Computed values

PBEsol0 gives MgCdO2 (magnesium cadmium oxide) in R3m, no. 160 (at 2 GPa) a theoretical electronic band gap of 2.80 eV.
r2SCAN predicts that Fe5Ga in Cmmm (+0.8% biaxial strain in the (001) plane) has a theoretical electronic band gap of 0.00 eV.
HSE06 gives La2Sc2AlN5 (lanthanum scandium aluminum nitride) in R3m, no. 160 a theoretical electronic band gap of 0.65 eV.
HSE06 gives intermetallic La2Au in Pnnm, no. 58 (on the lattice of La2Ir) a theoretical electronic band gap of 0.00 eV.
PBEsol predicts that Sc3AuGa3Si2 (scandium gold gallium silicide) in P-62m, no. 189 has a theoretical electronic band gap of 0.00 eV.
vdW-DF2 gives intermetallic ScAgGa in P-6m2, no. 187 a theoretical electronic band gap of 0.00 eV.
HSE06 predicts that intermetallic Nb10CoRh in C2/m, no. 12 (+3% biaxial strain in the (100) plane, other dimensions held) has a theoretical electronic band gap of 0.00 eV.
HSE06 gives MgScAuPt in P4mm (on the lattice of MgScIrPt) a theoretical electronic band gap of 0.00 eV.
DD-PBE0 predicts that monoclinic silicon arsenide (at 1.5 GPa) has a theoretical electronic band gap of 1.14 eV. Experimentally, SiAs (C2/m) at ambient pressure has a band gap of 1.45 eV (powder, diffuse reflectance).
HSE06+D3(BJ) gives PtTe (platinum telluride) in R-3m, no. 166 (+2.4% uniaxial strain along [1-100], other dimensions held) a theoretical electronic band gap of 0.00 eV. Experiment gives unstrained PtTe (R-3m) a band gap of 0 eV (a metal, no gap).
HSE06 predicts that intermetallic SrCd2Ga2 in I4/mmm, no. 139 has a theoretical electronic band gap of 0.00 eV.
LDA gives Ba2CaSiO5 in P-42m, no. 111 a theoretical electronic band gap of 2.56 eV.